Formula, Space group, Case, Functional, Mean atomic volume [Å³ per atom], lab value
Sn2Si3Ge5, Cm, +1.2% biaxial strain in the (100) plane, PBEsol, 24.4, -
D03 Fe₃Si, -, at p = 20 GPa, PBEsol, 9.9, Fe3Si (Fm-3m) at ambient pressure: volume = 11.24 Å³/atom (diffraction)
Rb2WI6, Fm-3m, -, PET-OMat-S (machine-learned potential), 43.7, -
Ba₂TiTaO₆, P4/mmm, -2% (110) biaxial strain, MACE-MPA-0 (machine-learned potential), 13.4, -
HfZrTi2Si4, Pm, +2.4% biaxial strain in the (001) plane, PBE, 16.8, -
NbW2Mo, Pm, +1.5% uniaxial strain along [100], PBE, 16.5, -
WTiO₄, Cmmm, -1.5% (100) biaxial strain, PBE, 10.8, -
Hg3STe2, P-3m1, -, MACE-MPA-0 (machine-learned potential), 27.0, -